| compound | symmetry | system | experiment | theory | remark | result |
|---|---|---|---|---|---|---|
| Ge$_5$Si | #12 | - | - | hybrid DFT (HSE06) | - | calculated direct band gap 0.914 eV |
| Mg2Si | Fm-3m | (311) surface, 11.4 Å film | bulk Mg2Si (Fm-3m): smallest direct gap = 2.17 eV (roughly, at 77 K, by reflectivity) | HSE12s | - | calculated direct band gap 0.365 eV |
| HgZnS2 | - | (110) film, about 8 Å thick (on the ordered crystal's own axes) | - | hybrid DFT (HSE06) | - | calculated direct band gap 2.464 eV |
| ordered SnS$_{0.25}$Se$_{1.75}$ | #8 | two-dimensional (2D) nanosheet, 2L | - | HSE03 | - | calculated direct band gap 1.338 eV; direction-averaged hole mass m$_h$ (harmonic mean) 0.333 m0 |
| (100) CdHgZnS$_3$ surface | #4 | 18.1-Å-thick slab | - | HISS | - | calculated direct band gap 2.608 eV |
| Sc2InAlN4 | P4/mmm | (110) surface, 11.1 Å film | - | HSE12 | - | calculated direct band gap 1.845 eV |
| (100) Rb$_2$ZnAsH surface | #11 | 13.4-Å-thick slab | - | hybrid DFT (HSE06) | - | calculated direct band gap 1.918 eV |
| (101) BaAlSiF surface | #129 | 11.5-Å-thick slab | - | hybrid DFT (HSE06) | - | calculated direct band gap 0.254 eV |
| Mg2HgZn2Te5 | Imm2 | - | - | hybrid DFT (HSE06) | - | calculated direct band gap 1.772 eV |
| ScIn4N5 | Cm | (010) surface, 5.3 Å film | - | hybrid DFT (HSE06) | - | calculated direct band gap 1.456 eV |
| (100) RbCaSb surface | #129 | 16.0-Å-thick slab | - | LAK | - | calculated direct band gap 1.487 eV |
| ordered PtS$_{1.5}$Se$_{0.5}$ | #12 | two-dimensional (2D) nanosheet, 1L | - | r2SCAN+D3(BJ) | - | calculated direct band gap 1.933 eV |
| (010) ordered InP$_{0.5}$As$_{0.5}$ surface | #8 | 6.3-Å-thick slab | - | DFT (PBEsol) | - | calculated direct band gap 0.797 eV |
| (110) LaYSc$_2$O$_6$ surface | #31 | 9.3-Å-thick slab | - | HISS+SOC | - | calculated direct band gap 5.085 eV |
| (100) TlHfS$_2$F surface | #11 | 15.0-Å-thick slab | - | DFT (LDA) | - | calculated direct band gap 1.362 eV |
| (010) Yb$_2$OS$_2$ surface | #14 | 6.7-Å-thick slab | - | DFT (PBEsol) | 4f levels left out | calculated direct band gap 2.245 eV |
| (11$\bar{2}$0) InAl$_3$PAs$_3$ surface | #160 | 8.1-Å-thick slab | - | hybrid DFT (HSE06) | - | calculated direct band gap 2.228 eV |
| KO3Br | R3m | - | - | HSE06@PBE | - | calculated direct band gap 5.009 eV |
| (10$\bar{1}$1) potassium metatantalate surface | #148 | 13.6-Å-thick slab | bulk KTaO3 (Pm-3m): smallest direct gap = 4.35 eV (single crystal, spectroscopic ellipsometry) | HISS | - | calculated direct band gap 6.582 eV |
| RbK2Bi(11-20) slab | P-6m2, No. 187 | thickness t = 12.4 Å | - | hybrid DFT (HSE06) | - | calculated direct band gap 0.483 eV |
| (110) zincblende cadmium(II) selenide surface | #216 | 4.3-Å-thick slab | bulk CdSe (zincblende, F-43m): band gap = 1.67 eV | PBE0@PBE | - | calculated direct band gap 3.436 eV |
| HgB$_2$C$_8$N$_8$ | #164 | two-dimensional (2D) nanosheet, 1L | - | HSE06+D3 | - | calculated direct band gap 6.459 eV |
| Cd$_3$STe$_2$ | #156 | - | - | hybrid DFT (HSE06) | - | calculated direct band gap 0.987 eV |
| RbAgS$_3$ | - | film with its surfaces parallel to the (001) planes, thickness t ≈ 10 Å (ordered-cell indices), O substitution at the outermost S sites | - | DFT (r2SCAN) | - | calculated direct band gap 1.643 eV |